Computed values

formula  symmetry  system  expt.  theory  remark  result
B1 YTe  -  -  -  LDA  -  near-Fermi-level density of states (DOS, window half-width ≈ 0.2 eV) 0.515 states/eV per atom; mean Fermi velocity ⟨v$_{F}$⟩ 8.609 10⁵ m/s
ZrMoN$_{2}$  P$\bar{3}$m1, No. 164  in the TiMoN$_{2}$ lattice  -  TPSS  -  near-Fermi-level density of states (DOS, window half-width ≈ 0.2 eV) 0.281 states/eV per atom; mean Fermi velocity ⟨v$_{F}$⟩ 3.880 10⁵ m/s
rutile VO2  P42/mnm  -  -  r²SCAN  -  near-Fermi-level density of states (DOS, window half-width ≈ 0.2 eV) 0.454 states/eV per atom; spin polarization near E$_{F}$ 100 %; maximum local spin moment 0.888 μ_B
Pt2Mo-type VNi$_{2}$  Immm, No. 71  uniaxial [100] strain of +2%, laterally clamped  -  PBEsol  -  near-Fermi-level density of states (DOS, window half-width ≈ 0.2 eV) 0.899 states/eV per atom; mean Fermi velocity ⟨v$_{F}$⟩ 3.299 10⁵ m/s; E$_{strain}$ 4.874 meV atom⁻¹; stress along the uniaxial loading direction (positive for tension) 6.618 GPa
MnCoNi6  P4/mmm  -  -  PW91  -  near-Fermi-level density of states (DOS, window half-width ≈ 0.2 eV) 1.162 states/eV per atom; spin polarization near E$_{F}$ -60.14 %; maximum local spin moment 3.127 μ_B
PtCoSi$_{2}$  P2$_{1}$/m, No. 11  in the PtPdSi$_{2}$ lattice  -  PBE  -  near-Fermi-level density of states (DOS, window half-width ≈ 0.2 eV) 0.336 states/eV per atom
ZrC  R$\bar{3}$m, No. 166  -  -  SCAN  -  near-Fermi-level density of states (DOS, window half-width ≈ 0.2 eV) 0.536 states/eV per atom
MgLa$_{6}$Al  P4/mmm, No. 123  +1% strain applied along the [001] axis  -  PW91  -  near-Fermi-level density of states (DOS, window half-width ≈ 0.2 eV) 1.298 states/eV per atom
Al4Se3Te3  P2/m  -  -  LDA  -  near-Fermi-level density of states (DOS, window half-width ≈ 0.2 eV) 0.173 states/eV per atom
Ti2Ag  I4/mmm  -  -  LDA  -  near-Fermi-level density of states (DOS, window half-width ≈ 0.2 eV) 0.783 states/eV per atom; mean Fermi velocity ⟨v$_{F}$⟩ 3.215 10⁵ m/s
PtIrNi2Si4  Pm  -  -  r²SCAN  -  near-Fermi-level density of states (DOS, window half-width ≈ 0.2 eV) 0.248 states/eV per atom
TaWSi$_{2}$C$_{4}$  P3m1, No. 156  (0001) plane strained biaxially by -0.8%  -  r²SCAN  -  near-Fermi-level density of states (DOS, window half-width ≈ 0.2 eV) 0.360 states/eV per atom; E$_{strain}$ 2.088 meV atom⁻¹; average in-plane stress (tensile positive) -3.476 GPa
MnNiSSe  Pmc2$_{1}$, No. 26  +1% strain applied along the [100] axis  -  LDA  -  near-Fermi-level density of states (DOS, window half-width ≈ 0.2 eV) 0.424 states/eV per atom; spin polarization near E$_{F}$ 77.91 %; maximum local spin moment 3.616 μ_B
WReO$_{6}$  P4/mmm, No. 123  (110) plane strained biaxially by -3%  -  WC  -  near-Fermi-level density of states (DOS, window half-width ≈ 0.2 eV) 0.151 states/eV per atom; E$_{strain}$ 37.73 meV atom⁻¹; average in-plane stress (tensile positive) -15.56 GPa
HfZrVN3  Imm2  +2% biaxial strain in the (001) plane  -  TPSS  -  near-Fermi-level density of states (DOS, window half-width ≈ 0.2 eV) 0.388 states/eV per atom; spin polarization near E$_{F}$ 18.43 %; maximum local spin moment 1.540 μ_B
HgZnSSe  P4/mmm, No. 123  -  -  LDA  -  near-Fermi-level density of states (DOS, window half-width ≈ 0.2 eV) 0.297 states/eV per atom; mean Fermi velocity ⟨v$_{F}$⟩ 6.999 10⁵ m/s
Nb  -  -  shear modulus 37.7 GPa, Young's modulus 110 GPa (polycrystal, 293 K, cast niobium), C11 245 GPa (single crystal, 298 K), C12 134 GPa (single crystal, 300 K)  PBE  -  near-Fermi-level density of states (DOS, window half-width ≈ 0.2 eV) 1.543 states/eV per atom; mean Fermi velocity ⟨v$_{F}$⟩ 5.509 10⁵ m/s; Hill-averaged shear modulus G$_{H}$ 26.03 GPa; Young's modulus (Voigt–Reuss–Hill average) 74.29 GPa; elastic constant C$_{11}$ 241.5 GPa; elastic constant C$_{12}$ 133.3 GPa
ZrSnS2Se2  -  sheet  -  LDA  doubtful  near-Fermi-level density of states (DOS, window half-width ≈ 0.2 eV) 0.169 states/eV per atom
CrFeCoSi  F$\bar{4}$3m, No. 216  -  -  PBE  doubtful  near-Fermi-level density of states (DOS, window half-width ≈ 0.2 eV) 0.839 states/eV per atom; mean Fermi velocity ⟨v$_{F}$⟩ 1.672 10⁵ m/s; spin polarization near E$_{F}$ 34.38 %; maximum local spin moment 2.344 μ_B
TbAg2Ga  Fm-3m, #225  -  -  PBE  -  near-Fermi-level density of states (DOS, window half-width ≈ 0.2 eV) 0.327 states/eV per atom; mean Fermi velocity ⟨v$_{F}$⟩ 7.072 10⁵ m/s; spin polarization near E$_{F}$ -17.25 %; maximum local spin moment 6.085 μ_B
ZrNbCN  P4/mmm, No. 123  (001) plane strained biaxially by +1%  -  PBE  -  near-Fermi-level density of states (DOS, window half-width ≈ 0.2 eV) 0.382 states/eV per atom; mean Fermi velocity ⟨v$_{F}$⟩ 7.525 10⁵ m/s; E$_{strain}$ 4.317 meV atom⁻¹; average in-plane stress (tensile positive) 5.987 GPa
Ag$_{2}$CuSn  P3m1, No. 156  at a pressure of 5 GPa  -  r²SCAN  -  near-Fermi-level density of states (DOS, window half-width ≈ 0.2 eV) 0.302 states/eV per atom; mean Fermi velocity ⟨v$_{F}$⟩ 9.933 10⁵ m/s
SnSi4Ge5  R3m  -  -  PBEsol  -  near-Fermi-level density of states (DOS, window half-width ≈ 0.2 eV) 0.074 states/eV per atom
LaNi$_{2}$P$_{2}$  I4/mmm, No. 139  -  -  r²SCAN  -  near-Fermi-level density of states (DOS, window half-width ≈ 0.2 eV) 0.349 states/eV per atom
L12 FeNi3  Pm-3m  +1.5% uniaxial strain along [111], other dimensions held  unstrained FeNi3 (Cu3Au type (L1_2), Pm-3m): ordered moment 2.97 μB (for Fe, 298 K, neutron diffraction and magnetization)  PBE  -  near-Fermi-level density of states (DOS, window half-width ≈ 0.2 eV) 0.772 states/eV per atom; mean Fermi velocity ⟨v$_{F}$⟩ 3.112 10⁵ m/s; spin polarization near E$_{F}$ -61.02 %; maximum local spin moment 2.916 μ_B; E$_{strain}$ 2.543 meV atom⁻¹; stress along the uniaxial loading direction (positive for tension) 5.092 GPa
PdNiGeSi  Pm, No. 6  uniaxial [100] strain of +2.4%, laterally clamped  -  PBE  -  near-Fermi-level density of states (DOS, window half-width ≈ 0.2 eV) 0.303 states/eV per atom
Sr$_{2}$CoVO$_{6}$  P4/mmm, No. 123  at a pressure of 8 GPa  -  LDA  -  near-Fermi-level density of states (DOS, window half-width ≈ 0.2 eV) 0.423 states/eV per atom; spin polarization near E$_{F}$ -65.06 %
FeTe  -  two-dimensional structure, in the FeSe lattice  -  WC  doubtful  near-Fermi-level density of states (DOS, window half-width ≈ 0.2 eV) 0.587 states/eV per atom; spin polarization near E$_{F}$ 10.37 %
NbAg$_{5}$Sn$_{2}$  Pmm2, No. 25  -  -  PBEsol  -  near-Fermi-level density of states (DOS, window half-width ≈ 0.2 eV) 0.528 states/eV per atom
ordered CdSe$_{0.5}$Te$_{0.5}$  R$\bar{3}$m, No. 166  -  -  LDA (VWN)  -  near-Fermi-level density of states (DOS, window half-width ≈ 0.2 eV) 0.338 states/eV per atom; mean Fermi velocity ⟨v$_{F}$⟩ 4.826 10⁵ m/s
BaSrZr$_{2}$Te$_{6}$  P$\bar{6}$m2, No. 187  -  -  SCAN  -  near-Fermi-level density of states (DOS, window half-width ≈ 0.2 eV) 0.368 states/eV per atom
GaBPSb  Pmm2, No. 25  -  -  LDA (VWN)  -  near-Fermi-level density of states (DOS, window half-width ≈ 0.2 eV) 0.381 states/eV per atom; mean Fermi velocity ⟨v$_{F}$⟩ 7.041 10⁵ m/s